MgRh2In in Fm-3m, #225, in the MgNi2In lattice; r2SCAN; average nearest-neighbor distance ⟨dNN⟩: 2.649 Å; ⟨dNN⟩ (Rh site, 8-fold coordination): 2.649 Å
Cs3AgTe in P6_3/m, #176, -1.5% [0001] uniaxial strain; WC; strain energy per atom: 1.808 meV atom⁻¹; uniaxial stress (+ tensile, − compressive): -0.586 GPa
Mg2Ga3 in R-3m, #166; r2SCAN; volume per atom: 18.9 Å^3/atom
KAlO2 in Pna2_1, #33, in the AgAlO2 lattice; r2SCAN; lowest zone-centre optic mode frequency (negative when imaginary): -59.63 cm^-1
Mg4ZnSe2Te3 in R3m, #160; PBEsol (remark: doubtful); ⟨ε∞⟩: 5.999; isotropically averaged refractive index n(λ → ∞): 2.449
Mg6AlSn in Amm2, #38; PBEsol; volume per atom: 21.6 Å^3/atom
CaCdO2 in P3121, on the lattice of SrCdO2; WC; computed energy band gap: 1.37 eV [experiment: unstrained Cd0.5Ca0.5O (alloy, Fm-3m): optical gap 2.83 eV]
Pb2Hg2Se3Te in R3m, #160; HSE06; computed minimum direct band gap: 1.107 eV
Cs2K2Mg4Bi3Sb in I4mm, #107; GW (G0W0@r2SCAN); computed minimum direct band gap: 1.403 eV
rutile MoO2, +3.6% shear, axes [110] and [001]; HSE06; computed energy band gap: 0.00 eV
MgAg2GeSe4 in I-4, #82; r2SCAN; theoretical density: 5.049 g cm⁻³; average nearest-neighbor distance ⟨dNN⟩: 2.473 Å; a: 6.027 Å; lattice parameter c: 11.38 Å; ⟨dNN⟩ (Se site, 2-fold coordination): 2.475 Å
tetragonal LiYO2; PBEsol; volume per atom: 12.6 Å^3/atom [experiment: LiYO2 (P21/c): volume 12.87 Å³/atom (diffraction)]
Ti3Cr2Si2C7 in R3m, #160, in the Ti3Mo2Si2C7 lattice; r2SCAN+rVV10; net magnetization: 0.29 Bohr magnetons per atom
Li2TeBr4I2 in I4/m, #87; HSE06; computed energy band gap: 1.05 eV
Ir2Si in P-62m, #189, in the Pt2Si lattice; PBEsol; electronic density of states near the Fermi level (within about 0.2 eV): 1.147 states/eV per atom
AgPdGa in P-6m2, #187, in the MgPdGa lattice; PBEsol; computed energy band gap: 0.00 eV